Computed values

CoCu (P-6m2), at 2 GPa / MACE-MPA-0 (machine-learned potential) / enthalpy with the P3m1 phase taken as zero 88.76 meV per atom
HfCuIn (P-62m), +1% biaxial strain in the (0001) plane / r2SCAN-L / computed band gap 0.00 eV
Cs2CdTiO4 (I-4) / HSE06 / second-order elastic constant C33 43.36 GPa / second-order elastic constant C44 13.82 GPa / polycrystalline Poisson's ratio ν (Hill average) 0.374 / speed of sound (longitudinal, polycrystalline) 3.577 km/s / isotropic aggregate V_S 1.604 km/s / Debye temperature from elastic constants 196.6 K
AgPbTeF (P4/nmm) / r²SCAN (remark: without LO-TO splitting) / ω_max(Γ) 231 cm^-1
RuSi2 (P4/mmm) / MVS / computed band gap 0.00 eV
ZrIrAl (P-62m) / optPBE-vdW (remark: doubtful: it includes the strain energy of another functional's geometry) / enthalpy of formation -0.96 eV per atom
Mn2AlGaGe2 (Imma), spins alternating (110) planes / AM05 / electronic density of states near the Fermi level (within about 0.4 eV) 0.851 states/eV per atom / highest spin moment of any atom 2.138 μB
C23H12F3NO6Se4 (P-1) / MS-B86bl (remark: doubtful: it includes the strain energy of another functional's geometry) / enthalpy of formation -0.23 eV per atom
KAsH4 (C2), on the lattice of RbAsH4 / DD-r2SCANH / computed band gap 3.72 eV
RhNi3Ag2 (Amm2) / HISS / net magnetic moment μ 0.48 Bohr magnetons per atom
RaTiSeO6 (P312), at 6 GPa / HSEsol / computed band gap 3.28 eV
Pb3Mg2S5 (C2/m) / mBJ / hole effective mass (harmonic mean over directions) 0.321 m_e
4H-SnS2 (P63mc), at 4 GPa / r2SCAN+D3(BJ) / cell length a 3.609 Å / lattice constant c 11.12 Å / density 4.839 g cm⁻³ / mean nearest-neighbour distance 2.544 Å / minimum first-shell coordination distance d_min of Sn 2.543 Å / longest Sn–X distance (X = first-shell neighbor) 2.546 Å; vs experiment: SnS2 (berndtite, P-3m1) at ambient pressure: density = 4.5 g/cm³ (synthetic); SnS2 (berndtite-4H, P63mc) at ambient pressure: a = 3.65, c = 11.8 Å
LuGa2Al2 (I4/mmm), +2% biaxial strain in the (001) plane / HSEsol / electronic density of states near the Fermi level (within about 0.2 eV) 0.345 states/eV per atom
CsBrCl2 (P63/mmc), +3% biaxial strain in the (0001) plane / HSE06 / volume per atom 53.4 Å^3/atom
Rh2O3(II)-type iron sesquioxide, -2.25% biaxial strain in the (100) plane / rigid-ion Morse (force field) / strain energy per atom 13.71 meV per atom / avg. in-plane stress (+ = tension) -10.78 GPa
C7H3F2P (P21/m) / r2SCAN+D3(BJ) / volume per atom 13.0 Å^3/atom
8H-carborundum / TASK / average electron effective mass 0.35 m_e; vs experiment: SiC (alpha, wurtzite, P63mc): electron mass = 0.6 m_e (300 K)
ReNi4 (I4/m) / HSE06 / bulk modulus K 270 GPa
NiSi2 (nickel disilicide) (Fm-3m), -1.5% biaxial strain in the (001) plane / WC / lowest zone-center optical phonon frequency (negative if imaginary) 314.8 cm^-1
Ca2AlNbO6 (C2/m) / HSE06 / ⟨d⟩ from the Al site to its 6 NNs 1.905 Å
α-germanium(II) selenide, +1.5% uniaxial strain along [010], other dimensions held / HSE06 / computed direct band gap 1.563 eV; vs experiment: unstrained GeSe (Pnma): smallest direct gap = 1.15 eV (single crystal, room-temperature absorption)
Ag2CuAsS4 (Aem2) / r²SCAN / electronic density of states near the Fermi level (within about 0.4 eV) 0.521 states/eV per atom / relative energy vs. I-4 ordering 93.96 meV per atom
Au6SnBi (Pmm2) / MS0 (remark: doubtful: it includes the strain energy of another functional's geometry) / enthalpy of formation -0.02 eV per atom
BaYCu2Ga2 (P-3m1) / HSE06 (remark: doubtful: it includes the strain energy of another functional's geometry) / enthalpy of formation -0.43 eV per atom
BeZnSeTe (P2221) / PBEsol / volume per atom 22.2 Å^3/atom
HgGaCl4 (P-1), +2.4% uniaxial strain along [100] / HSE06+D3 / computed direct band gap 4.114 eV / strain energy per atom 0.319 meV per atom / uniaxial normal stress (compression negative) 0.258 GPa
Rh2Pt3 (R-3m) / PBEsol / enthalpy of formation -0.01 eV per atom
Pb5Ge4Si7 (Pm), +5.4% shear strain between [010] and [001] / r²SCAN / mean nearest-neighbour distance 2.501 Å / minimum first-shell coordination distance d_min of Pb 2.588 Å / longest Pb–X distance (X = first-shell neighbor) 3.517 Å
Sn5S2Se2Te (R3m), -0.8% biaxial strain in the (10-10) plane / MACE-MPA-0 (machine-learned potential) (remark: doubtful: the cells may differ in a second way, such as a distortion that only some of them made, so their differences needn't come from the stated change) / strain energy per atom -0.511 meV per atom / avg. in-plane stress (+ = tension) -0.263 GPa
hexagonal lanthanum(III) oxide (P-3m1), +2% biaxial strain in the (11-20) plane / PBE0@PBE / computed direct band gap 6.555 eV; vs experiment: La2O3 (C-form, Ia-3): optical gap = 5.6 eV (film, onset of strong absorption, UV absorption edge)
SnPbCd2Br4I4 (P-1), +2.25% biaxial strain in the (100) plane, other dimensions held / r2SCAN+rVV10+SOC / average electron effective mass 0.65 m_e